Calculated properties

| crystal | space group | theory | result | observed |
|---|---|---|---|---|
| Fe3Mo(SO4)6 | R3 | r2SCAN | largest atomic moment 3.96 μB; magnetisation 0.31 T; lead of parallel spins over the best other order -62 meV per magnetic atom | - |
| Cs2NiVF6 | Fm-3m, no. 225 | r2SCAN+U | volume 15.2 Å³/atom | - |
| CdFe2O4 spinel ferrite | - | r2SCAN | net magnetic moment 0.00 μB/atom | - |
| NaRhSe2 | P-3m1 | r2SCAN | formation energy -0.85 eV/atom | - |
| LuMo3B8 | P6/mmm, no. 191 | r2SCAN | formation energy -0.46 eV/atom | - |
| LiGaS2 | Pna2_1, no. 33 | DD-r2SCANH with spin-orbit coupling | calculated band gap 5.05 eV | optical gap 4.02 eV (at 80 K, from a Tauc plot of absorption, on a single crystal) |
| MnBi2 | I4/mcm, no. 140 | r2SCAN | volume 25.2 Å³/atom | - |
| KNbS2 | P6_3/mmc, no. 194 | r2SCAN+rVV10 | formation energy -1.42 eV/atom | - |